Task: estimate the DFT (LDA) result for a 2D sheet of BP (P6_3/mmc) (3-layer-thick film).
Answer: ionization energy 5.3 eV

Q: What does PBE0@PBE give for a (11-20) slab of indium gallium sulfide (InGaS3) (R3c) (6.4 Å slab)?
A: The ionization energy is 7.2 eV.

Q: What does MS2 give for a (110) slab of cubic CdSe (F-43m) (6.6 Å slab)?
A: The ionization energy is 5.8 eV.
Measurements on CdSe (phase not stated) find an ionisation energy of 6.62 eV (single crystal, (110) face, 1x1 surface).

Task: estimate the LAK result for the (11-20) surface of Cs2PtC2 (P-3m1) (8.6 Å film).
Answer: ionization energy 2.1 eV

Task: estimate the r2SCAN+D3(BJ) result for a 2D sheet of kawazulite (Bi2SeTe2) (2-layer-thick film).
Answer: ionization energy 5.4 eV

Q: What does r2SCAN+rVV10 give for a (101) slab of reidite (ZrSiO4) (12.9 Å slab)?
A: The ionization energy is 6.1 eV.

Task: estimate the DFT-PBEsol result for the (001) surface of GeSiO4 (P21) (7.0 Å film).
Answer: ionization energy 8.1 eV

Task: estimate the revPBE result for the (001) surface of NaBiO2 (C2/c) (9.6 Å film).
Answer: ionization energy 4.2 eV

Q: What does DFT-PBE give for a (11-20) slab of HgSiN2 (P3m1) (7.8 Å slab) (remark: doubtful: the cells may differ in a second way, such as a distortion that only some of them made, so their differences needn't come from the stated change)?
A: The ionization energy is 5.8 eV.

Q: What does DFT-PBE give for a (10-10) slab of LiGaGe-type ZnLiSb (15.5 Å slab)?
A: The ionization energy is 4.2 eV.

Q: What does DFT-PBEsol give for a (11-20) slab of scandium gallium magnesium oxide (ScGaMgO4) (R3m) (6.7 Å slab)?
A: The ionization energy is 5.8 eV.

Q: What does DFT-PBE give for a (100) slab of GeSi5 (Imm2) (7.8 Å layer with hydrogen surface passivation)?
A: The ionization energy is 4.6 eV.

Q: What does DFT-PBEsol give for a (110) slab of rock-salt SnSe (8.4 Å slab)?
A: The ionization energy is 4.6 eV.
As measured, SnSe (orthorhombic (GeS-type, Pnma)) has an ionisation energy of 4.92 eV ((100) face, XPS secondary cut-off).

Task: estimate the PBE+D3(BJ) result for the (010) surface of Mg3ZnO4 (C2/m) (6.0 Å film).
Answer: ionization energy 4.8 eV

Q: What does LAK give for a (311) slab of antifluorite Mg2Ge (17.3 Å slab)?
A: The ionization energy is 3.8 eV.

Q: What does hybrid DFT (HSE06) give for a (110) slab of zinc-blende AlAs (F-43m) (22.3 Å slab)?
A: The ionization energy is 5.8 eV.
Experimentally, AlAs (F-43m) has an ionisation energy of 6 eV.